Computed values

rVV10 gives rhombohedral chromium tribromide (remark: without LO-TO splitting) a maximum zone-center phonon frequency (no LO-TO splitting) of 283 1/cm. Experiment gives it a highest zone-centre phonon of 278 cm⁻¹ (rhombohedral BiI3 type, single crystal, Raman spectroscopy).
DFT-PBE gives Hg1 Se1 Sn2 Te2 [P-3m1, no. 164] a density of states within about 0.2 eV of the Fermi energy of 0.372 states/eV per atom.
revTPSS predicts that calcite-type iron carbonate has a largest atomic spin magnetic moment of 3.609 Bohr magnetons. As measured, it has an ordered moment of 5 μB (calcite type, for Fe, neutron diffraction).
rev-vdW-DF2 gives Mo1 S2 Se2 W1 [P-6m2, no. 187] a calculated energy gap of 0.90 eV. In the lab, Mo1 S2 Se2 W1 (alloy, P63/mmc) shows an optical gap of 1.74 eV (nanostructure, UV-Vis absorbance).
HSE06@PBE gives Br1 Cl2 K3 [I4/mmm, no. 139] (uniaxial strain ε = +2% along [110]) a calculated smallest valence-to-conduction band gap at the same k-point of 5.919 eV.
DFT-PBEsol gives Ge1 Sc2 Se1 Te3 [Imm2, no. 44] ((100) in-plane biaxial strain of -0.75%) an average volume per atom of 26.4 Å³/atom.
SevenNet-l3i5 (machine-learned potential) predicts that Ag4 O5 Te1 [P-1, no. 2] ((010) in-plane biaxial strain of +2%) has an energy difference ΔE with respect to the unstrained lattice of 2.465 meV/atom and a direction-averaged in-plane stress σip (positive for tension) of 1.292 GPa.
DFT-PBEsol predicts that Mn3 S4 [Fd-3m, no. 227] (remark: not the ground state) has a density of states within about 0.4 eV of the Fermi energy of 0.850 states/eV per atom, a spin polarization near the Fermi level of -6.94 % and a largest atomic spin magnetic moment of 3.838 Bohr magnetons.
DFT-PBE predicts that a 2D sheet of silicon has a softest optical mode frequency at q = 0 (negative if unstable) of -139.2 1/cm.
HSE06@PBE gives a 2D sheet of Al4 S2 Se1 Te1 (remark: doubtful) an E_vac − E_CBM of 3.57 eV.
DFT-PBEsol predicts that calcium chromite [Imma, no. 74] has a crystal density of 4.552 g/cm³, an average nearest-neighbor distance ⟨dNN⟩ of 2.005 Å, a lattice parameter a of 6.460 Å, a b-axis lattice constant of 6.460 Å, a c-axis length of 7.275 Å and a mean distance d_avg of the 4 nearest atoms from the Ca site of 2.174 Å. As measured, CaCr2O4 (β, Pnma) has a density of 4.87 g/cm³.
DFT (LDA) gives CdCrSe2 [R3m] an E_f of -0.15 eV/atom.
DFT (LDA) predicts that GaAlAsSb [R3m] has a mh* (harmonic average over directions) of 0.121 m₀, a Voigt–Reuss–Hill shear modulus of 38.13 GPa, a Hill Young's modulus EH of 95.45 GPa, an elastic constant C11 of 122.3 GPa, an elastic constant C12 of 38.79 GPa and an elastic constant C13 of 31.27 GPa.
DFT-PBEsol predicts that In2MnFeO6 [P-6m2] (+3.38% shear strain between [0001] and [1-100]) has a largest atomic spin magnetic moment of 3.849 Bohr magnetons.
DFT-PBEsol predicts that In1 K1 Sn1 [F-43m, no. 216] has a softest optical mode frequency at q = 0 (negative if unstable) of 118.2 1/cm.
SevenNet-0 (machine-learned potential) gives Ag11CuSn4 [Pm] (-2% biaxial strain in the (001) plane) an average volume per atom of 19.0 Å³/atom.
PET-MAD-S 1.6 (machine-learned potential) predicts that N8 Si1 Ti5 [F-43m, no. 216] ((001) in-plane biaxial strain of -2%) has an energy difference ΔE with respect to the unstrained lattice of 11.31 meV/atom and a direction-averaged in-plane stress σip (positive for tension) of -8.924 GPa.
DFT-PBEsol predicts that spinel Y2CdS4 [Fd-3m] (at 1.5 GPa) (remark: doubtful) has a static dielectric constant ε0 of 14.0.
optB88-vdW predicts that PtTe2 [P-3m1] (remark: doubtful: it relaxed to a cell whose proportions differ from the given one's by over 8%) has an average volume per atom of 27.0 Å³/atom. When it is measured, the volume is 24.43 Å³/atom (diffraction).
DFT-PBE gives zinc monoarsenide [Pbca, no. 61] (uniaxial strain ε = +2.4% along [010]) an energy difference ΔE with respect to the unstrained lattice of 3.369 meV/atom and an axial stress under uniaxial loading (tensile positive) of 2.380 GPa.
MACE-MPA-0 (machine-learned potential) predicts that Li1 S2 Sb1 [P3m1, no. 156] has an E_f of -0.58 eV/atom.
DFT (LDA) gives titanium orthosilicate [Cmmm, no. 65] ((001) in-plane biaxial strain of +1.5%) an energy difference ΔE with respect to the unstrained lattice of 5.531 meV/atom and a direction-averaged in-plane stress σip (positive for tension) of 6.871 GPa.
SevenNet-0 (machine-learned potential) predicts that ordered Ge0.5Si0.5C [R3m, no. 160] has an E_f of 0.06 eV/atom.
DFT-r2SCAN gives CsRbGa6 [Cm] (+5.4% shear strain between [010] and [100]) a calculated smallest valence-to-conduction band gap at the same k-point of 0.583 eV.
PBE+D3(BJ) gives Cd2HgZn3Te6 [P3m1] (P3m1 order with 30% unlike pairs) a calculated energy gap of 0.40 eV.
DFT (LDA) predicts that strontium titanate [R3m, no. 160] ((11-20) in-plane biaxial strain of +1.5%) (remark: doubtful: the cells may differ in a second way, such as a distortion that only some of them made, so their differences needn't come from the stated change) has a calculated energy gap of 1.86 eV. Measurements on unstrained SrTiO3 (perovskite) find a band gap of 3.2 eV (indirect, approximate).
DFT-PBEsol predicts that ordered Mg0.5Zn0.5O [P3m1, no. 156] ((0001) plane strained biaxially by -3.6%, remaining dimensions unchanged) has an average nearest-neighbor distance ⟨dNN⟩ of 1.925 Å, a min. Zn–1NN distance of 1.928 Å and a d_max from Zn to its first coordination shell of 1.939 Å.
DFT-PBE gives Li3As [Fm-3m] a calculated energy gap of 1.15 eV.
EAM (force field) gives Cu1 Pd1 Ti2 [Pmm2, no. 25] an average volume per atom of 15.8 Å³/atom.
DFT-HSE06 predicts that SrMn2BiO6 [I4mm] has a magnetic moment per atom of 0.70 μB per atom.
DFT-PBE gives gallium tantalate [Cmc2_1, no. 36] ((010) plane strained biaxially by +2%, remaining dimensions unchanged) an average nearest-neighbor distance ⟨dNN⟩ of 1.917 Å, a min. Ga–1NN distance of 1.882 Å and a d_max from Ga to its first coordination shell of 2.083 Å.
DFT-PBEsol gives K1 La1 Nb1 O6 Ru1 [F-43m, no. 216] (ε = +3% along [111], all other strain components zero) (remark: doubtful) a density of states within about 0.2 eV of the Fermi energy of 0.343 states/eV per atom, a spin polarization near the Fermi level of -61.25 % and a largest atomic spin magnetic moment of 0.713 Bohr magnetons.